Computed values

K5NaO2Cl2 in Amm2
functional: r²SCAN+rVV10
remark: without LO-TO splitting
ω_max(Γ): 389 1/cm

TlSbO3 in R-3
functional: optB86b-vdW
atomic volume: 17.8 Å³/atom
experimental value: TlSbO3 (P6322): volume = 17.40 Å³/atom (diffraction)

KTaWO6 in Ima2
functional: r²SCAN+rVV10
theoretical density: 5.94 g/cm^3
signed distance to the hull of all other phases (positive above): 8 meV per atom
cohesive energy of the solid: 6.57 eV atom⁻¹

FrB3O5 in P2_12_12_1
functional: DD-r²SCANH with spin-orbit coupling
calculated E_g: 9.06 eV